HSE06 hybrid DFT predicts that a thin film exposing the (110) face of Hf-Ta-Mn compound HfTa$_2$Mn$_3$ (~9 Å thick, outermost Mn replaced by Fe) has a computed energy gap of 0.00 eV. r2SCAN meta-GGA predicts that monoclinic Ca-Mg-Ga compound Ca$_3$Mg$_2$Ga$_4$ (C2/m) has a computed energy gap of 0.00 eV. HSEsol gives monoclinic Hf-Zn-Al-Ga compound HfZn$_3$Al$_2$Ga (C2/m) a computed energy gap of 0.00 eV. HISS gives Mn2Co8Al3In3 (Pm) a computed energy gap of 0.00 eV. HSEsol gives the (010) surface plane of orthorhombic ordered Ga$_{0.4}$Al$_{0.6}$P$_{0.6}$Sb$_{0.4}$ (Imm2) (t$_{film}$ = 10.1 Å) a computed energy gap of 0.82 eV. PBEsol+D3(BJ) gives In3GaPAs3 (P3m1) a computed energy gap of 0.00 eV. DFT-LDA predicts that monoclinic ordered Ga$_{0.25}$Al$_{0.75}$As$_{0.5}$Sb$_{0.5}$ (Cm) has a computed energy gap of 0.52 eV. HSE06 hybrid DFT predicts that SrPt4P6 (C2/c) has a computed energy gap of 0.81 eV. HSE06 hybrid DFT predicts that cubic UNi$_2$Sn has a computed energy gap of 0.00 eV. HSE03 predicts that Ta4V4Pd (Cm) has a computed energy gap of 0.00 eV. DFT (PBEsol) predicts that tetragonal Ta-In compound Ta$_4$In (I4/m) has a computed energy gap of 0.00 eV. HSE06 hybrid DFT gives hexagonal La-Rh-Ni-Sn compound La$_3$Rh$_2$NiSn$_3$ (P$\bar{6}$2m) a computed energy gap of 0.00 eV. WC predicts that the (110) surface plane of tetragonal ordered RbCl$_{0.8}$I$_{0.2}$ (I4/mmm) (t$_{film}$ = 10.1 Å) has a computed energy gap of 4.51 eV. DFT-LDA gives cubic Mn-Sn-Ni compound MnSnNi$_6$ (Fm$\bar{3}$m) a computed energy gap of 0.00 eV. DFT (PBEsol) gives the (001) surface plane of monoclinic Na$_2$HgF$_4$ (sodium mercury fluoride) (C2/m) (t$_{film}$ = 15.3 Å) a computed energy gap of 2.49 eV. DFT (PBEsol) gives the (10$\bar{1}$0) surface plane of hexagonal strontium telluride (P6$_3$/mmc) (t$_{film}$ = 8.0 Å) a computed energy gap of 1.91 eV. As measured, bulk SrTe (Fm-3m) has a smallest direct gap of 3.6 eV (optical spectroscopy).